First-principles data

crystal	symmetry	case	method	remark	result	measured
CsMnSe2O8	C2	-	PBE+U	-	a-axis lattice constant 9.223 Å; cell parameter along the b axis 5.419 Å; lattice constant c 9.062 Å; interaxial angle β in the conventional cell 91.70 degrees	-
SnSbCl	P3m1	at 2 GPa	DFT-LDA	doubtful	mean density of states in a window of roughly ±0.2 eV centred on E_F 0.312 states/eV per atom	-
Li2Mg4CoAu	R-3m	-2.4% uniaxial strain along [0001]	DFT (PBEsol)	-	computed VBM–CBM gap 0.0 eV	-
CdZnSSe	Pmm2	(010) plane strained biaxially by +2%, remaining dimensions unchanged	DFT (PBE)	-	computed VBM–CBM gap 0.8 eV	Cd0.5Zn0.5S0.5Se0.5 (wurtzite, P63mc): band gap 2.45 eV (film, 300 K, optical transmission)
Mg3H4O5	P-3m1	-2% [1-100] uniaxial strain	SevenNet-l3i5+D3(BJ) (machine-learned potential)	-	total energy per atom referenced to zero strain 1.624 meV atom⁻¹; uniaxial normal stress (compression negative) -3.130 GPa	-
InAlO3	Imma	-	DFT (PBEsol)	-	reciprocal of the direction-averaged inverse hole effective mass 1.591 m_0; Voigt–Reuss–Hill shear modulus 105.4 GPa; Young's modulus E in the Hill approximation 268.3 GPa; Poisson's ratio (Hill) 0.273; longitudinal sound velocity v_l (polycrystalline) 7.311 km/s	-
iron platinum (FePt)	R-3m	-	AM05	doubtful: it includes the strain energy of another functional's geometry	energy relative to the CsCl-type phase -81.77 meV atom⁻¹	-
stannite-type CZTSe	-	(001) plane strained biaxially by +2.4%, remaining dimensions unchanged	PET-OMat-S+D3(BJ) (machine-learned potential)	-	total energy per atom referenced to zero strain 10.61 meV atom⁻¹; ⟨σ_∥⟩ (tension positive) 2.938 GPa	-
NiSBr	Pmmn	-	vdW-DF	-	enthalpy of formation -0.5 eV atom⁻¹	-
potassium niobium oxide (KNbO3)	Pm-3m	-1.6% [111] uniaxial strain	DFT (PBE)	doubtful: the result may have an error that comes from the set-up or the analysis	m_e* 0.40 m_0	-
KBSi2O6	P212121	at 3 GPa	HSE03	-	computed VBM–CBM gap 7.3 eV	-
Pb2SSe	P-1	C2/m order	DFT (PBE)	doubtful: the gap is so narrow that the bands may be crossed or inverted	computed VBM–CBM gap 0.1 eV	PbS0.5Se0.5 (alloy, Fm-3m): band gap 0.33 eV (300 K)
TiIrSi2	P21/m	+2.25% [001] uniaxial strain	DFT (PBEsol)	-	mean density of states in a window of roughly ±0.2 eV centred on E_F 0.589 states/eV per atom; total energy per atom referenced to zero strain 3.011 meV atom⁻¹; uniaxial normal stress (compression negative) 2.775 GPa	-
Sc2ZrAs2Se2	Pmmm	(001) plane strained biaxially by +2%, remaining dimensions unchanged	DFT (PBE)	-	mean density of states in a window of roughly ±0.2 eV centred on E_F 0.396 states/eV per atom	-
PbSrTi2O6	Fm-3m	-	DFT (PBEsol)	-	mean atomic volume 12 Å^3/atom	-
ZrSeTe	-	sheet	DFT (PBEsol)	-	a-axis lattice constant 3.798 Å; average nearest-neighbor distance ⟨d_NN⟩ 2.735 Å; distance between the outermost atomic planes 3.390 Å; shortest center-to-vertex distance in the Te coordination polyhedron 2.898 Å; maximum distance from Te to its first-shell neighbors 2.898 Å	-
GePtS2Se2	P3m1	biaxially strained by +1.5% in the (0001) plane	PBE+D3(BJ)	doubtful: the average over energy may be far from the value at the Fermi level itself, and can even change the other way	mean density of states in a window of roughly ±0.4 eV centred on E_F 0.195 states/eV per atom	-
Ta2Mo2SeTe7	Pm	-	rVV10	-	mean atomic volume 27 Å^3/atom	-
PdAs2S6	C2/m	-	rev-vdW-DF2	-	enthalpy of formation -0.1 eV atom⁻¹	-
TiZrTaSe6	-	sheet	DFT (PBE)	-	work function φ 5.1 eV	-
NaTiO2	R3m	-	SevenNet-0 (machine-learned potential)	-	mean atomic volume 11 Å^3/atom	-
TiMoS2Se2	P3m1	-0.5% uniaxial strain along [1-100]	vdW-DF-cx	doubtful	mean density of states in a window of roughly ±0.2 eV centred on E_F 0.212 states/eV per atom	-
yttrium chromite (YCrO3)	R-3c	-	DFT (PBE)	-	largest local magnetic moment (spin contribution) 2.629 Bohr magnetons	YCrO3 (orthorhombic perovskite, Pnma): ordered moment 3 μB (for Cr, neutron diffraction)
C15 LaIr2	-	-	DFT (PBEsol)	doubtful	mean density of states in a window of roughly ±0.2 eV centred on E_F 0.571 states/eV per atom	-
FeB-type TiSi	Pnma	-	DFT-LDA	-	a-axis lattice constant 6.408 Å; cell parameter along the b axis 3.594 Å; lattice constant c 4.929 Å; density 4.445 g/cm^3; average nearest-neighbor distance ⟨d_NN⟩ 2.450 Å	a = 6.55, b = 3.64, c = 4.99 Å (published cell of synthetic TiSi, on the paper's own axes), density 4.34 g/cm³ (orthorhombic, printed as specific gravity)
BST50 (BaSrTi2O6)	Fm-3m	-3% [111] uniaxial strain	CHGNet 0.3.0 (machine-learned potential)	-	lowest optical-branch frequency at the BZ center (negative for an imaginary mode) -147.2 cm^-1	-
HfW3C2	P63/mmc	-	PET-OMAD-S (machine-learned potential)	-	lowest optical-branch frequency at the BZ center (negative for an imaginary mode) 18.33 cm^-1	-
Sr3HfMn2O9	P4/mmm	-	CHGNet 0.3.0 (machine-learned potential)	not the ground state; without LO-TO splitting	highest Γ-point phonon frequency 678 cm^-1	-
Zr5TiN6	Pmmm	biaxially strained by -3% in the (001) plane	r2SCAN meta-GGA	-	a-axis lattice constant 3.109 Å; cell parameter along the b axis 4.407 Å; lattice constant c 9.833 Å; density 7.248 g/cm^3; average nearest-neighbor distance ⟨d_NN⟩ 2.201 Å; shortest center-to-vertex distance in the Zr coordination polyhedron 2.203 Å	-
rhombohedral molybdenum disulphide	-	+2% [0001] uniaxial strain	HSE06@PBE	-	computed direct band gap 2.304 eV	-
dicalcium germanide (Ca2Ge)	Fm-3m	-	r2SCAN meta-GGA	-	enthalpy of formation -0.7 eV atom⁻¹	-
Co2NiIn	I4/mmm	-1.2% biaxial strain in the (001) plane	r2SCAN meta-GGA	-	net spin moment 1.0 Bohr magnetons per atom	-